DFT results

DFT-LDA run on Ta4TiV3Fe4 [P2/m] finished: theoretical band gap = 0.00 eV
PET-MAD-S 1.6 (machine-learned potential) run on potassium silver bismuth chloride (KAg2BiCl6) [R-3, #148] finished: bulk modulus = 14 GPa
DFT-LDA run on Fe4Pt [I4/m], spins 120° spiral finished: largest spin moment on one atom = 2.114 μB, energy relative to the parallel start = 230.7 meV per Fe atom
B3LYP+SOC run on C4H9NO2Se [P-1] finished: theoretical band gap = 5.43 eV
rVV10 run on C2H7NS [Cc, #9], 3 GPa finished: volume = 8.1 Å³/atom; vs lab value: C2H7NS (Cc) at ambient pressure: volume = 9.54 Å³/atom (193 K, diffraction)
HSE06 hybrid DFT run on dibarium trisilicate [C2/m, #12] finished: theoretical band gap = 5.11 eV
DFT (PBEsol) run on K2NiF4-type rubidium tetrafluorozincate finished: hole mass (harmonic mean over directions) = 1.247 m_e
PET-OMat-S (machine-learned potential) run on Ti5Ta4Co [P4/mmm] finished: elastic constant C11 = 160.9 GPa, elastic constant C12 = 167.1 GPa, elastic constant C13 = 119.5 GPa, elastic constant C33 = 137.1 GPa, elastic constant C44 = 48.70 GPa
HSE06 hybrid DFT run on SRO [P21/m, #11] finished: bulk modulus = 142 GPa; vs lab value: SrRuO3 (orthorhombic perovskite, Pnma): bulk modulus = 192 GPa (powder, 300 K, high-pressure XRD equation of state)
OFR2 run on Ba3LaAg4 [P4/mmm] finished: density of states within about 0.2 eV of the Fermi level = 0.970 states/eV per atom
r²SCAN+rVV10 run on Mg2Y3Ga intermetallic [P-3m1, #164] (remark: doubtful: it includes the strain energy of another functional's geometry) finished: energy of formation = -0.32 eV/atom
r²SCAN+rVV10 run on AlGa4P2As3 [Imm2, #44], +2.4% isotropic strain within the (010) plane (remark: doubtful) finished: mean electron mass = 0.09 m_e